First-principles data

compound & space group & system & expt. & method & remark & result \\
\hline
pyrite-type ruthenium(IV) sulfide & Pa$\bar{3}$ & - & smallest direct gap 1.85 eV & HSE06 & - & computed direct band gap 2.035 eV \\
tetragonal rutile tin(IV) oxide & - & - & highest zone-centre phonon 782 cm⁻¹ (rutile, single crystal, B2g) & PBEsol & without LO-TO splitting & highest phonon wavenumber at q = 0 (without LO–TO splitting) 734 cm⁻¹ \\
ferroelectric orthorhombic zirconium(IV) oxide & - & -0.5% equibiaxial strain in (001) & unstrained ZrO2 (monoclinic, P21/c): highest zone-centre phonon 757 cm⁻¹ (highest Raman-active mode, Raman spectroscopy) & PET-OMAD-S (machine-learned potential) & without LO-TO splitting & highest phonon wavenumber at q = 0 (without LO–TO splitting) 707 cm⁻¹ \\
Sr$_2$ZrNbO$_6$ & P4/mmm & - & - & LDA & - & E$_f$ -3.6 eV/atom \\
Au2SrSnO4 & P-3m1 & - & - & LDA & - & mass per unit volume 8.429 g/cm^3; mean bond length between the Sr site and its 6 nearest neighbours 2.394 Å \\
nickel (Ni) & - & - & volume 10.94 Å³/atom (293 K, diffraction) & optB88-vdW & - & cell volume per atom 11 A^3/atom \\
α-trisilicon tetranitride & P31c & +0.5% equibiaxial strain in (11$\bar{2}$0) & - & PBEsol & - & ΔE vs. the undeformed cell 0.751 meV atom⁻¹; direction-averaged in-plane stress σ$_{ip}$ (positive for tension) 2.271 GPa \\
GST-124 (GeSb$_2$Te$_4$) & R$\bar{3}$m & +1.5% equibiaxial strain in (10$\bar{1}$0), other strain components zero & - & PBE & doubtful & DOS within ~0.2 eV of E$_F$ 0.269 states/eV per atom \\
trimolybdenum phosphide (Mo$_3$P) & I$\bar{4}$2m & +0.5% equibiaxial strain in (001) & - & PET-OMAD-S (machine-learned potential) & - & ΔE vs. the undeformed cell 0.847 meV atom⁻¹; direction-averaged in-plane stress σ$_{ip}$ (positive for tension) 1.894 GPa \\
LaScCr$_2$O$_6$ & R3 & pressure: 5 GPa & - & PBE & doubtful & harmonic average of the effective mass of holes over crystal directions 5.748 m₀ \\
cubic Laves phase SrPd$_2$ & Fd$\bar{3}$m & - & volume 19.97 Å³/atom (diffraction) & r²SCAN & - & cell volume per atom 20 A^3/atom \\
RbLaTiNbO$_6$ & F$\bar{4}$3m & - & - & PBEsol & - & E$_f$ -2.9 eV/atom \\
SnGeTe2 & R-3m & - & - & revPBE & - & computed direct band gap 0.338 eV \\
TaNb$_2$CO$_2$ & Cm & - & - & PBE & - & unit-cell parameter a 7.862 Å; unit-cell edge length b 2.969 Å; lattice parameter c 5.946 Å; mass per unit volume 9.982 g/cm^3; average nearest-neighbour interatomic distance 2.234 Å; angle β between the conventional lattice vectors a and c 100.0 ° \\
30R-ZnS & R3m & started as R3m (form 1) & ZnS (4-layer polytype, P63mc): volume 19.81 Å³/atom (diffraction) & PET-OMAD-S (machine-learned potential) & - & cell volume per atom 19 A^3/atom \\
In$_3$Se$_2$S & - & 2D slab, both in-plane lattice constants changed by +1.5% & - & r²SCAN & - & ΔE vs. the undeformed cell 3.508 meV atom⁻¹; avg. in-plane σ$_{2D}$ (tension > 0) 1.099 N/m \\
FeBi & Cmcm & - & - & MACE-MPA-0 (machine-learned potential) & not the ground state; doubtful: it relaxed to a cell whose proportions differ from the given one's by over 8% & E$_f$ 0.3 eV/atom \\
rock-salt lead monoselenide & - & -0.5% equibiaxial strain in (111) & unstrained PbSe (Fm-3m): volume 28.71 Å³/atom (diffraction) & PBEsol & - & cell volume per atom 28 A^3/atom \\
InAlO$_3$ & Cm & -3% equibiaxial strain in (001) & - & PBEsol & - & ΔE vs. the undeformed cell 12.28 meV atom⁻¹; direction-averaged in-plane stress σ$_{ip}$ (positive for tension) -5.446 GPa \\
PbSi$_5$N$_8$ & R$\bar{3}$m & +3% equibiaxial strain in (0001) & - & PET-OMat-S (machine-learned potential) & - & cell volume per atom 10 A^3/atom \\
Cd$_4$S$_3$Te & R$\bar{3}$m & - & - & PBEsol & - & cell volume per atom 21 A^3/atom \\
Ni$_3$Cu$_3$Sn$_2$ & Pmm2 & - & - & LDA & doubtful: it includes the strain energy of another functional's geometry & E$_f$ -0.1 eV/atom \\
SrV$_2$Sb$_2$O$_7$ & R32 & - & - & r²SCAN & - & magnetic moment 0.0 μ_B/atom \\
ScSbTe$_3$ & R3m & - & - & PBE+D3(BJ) & - & cell volume per atom 30 A^3/atom \\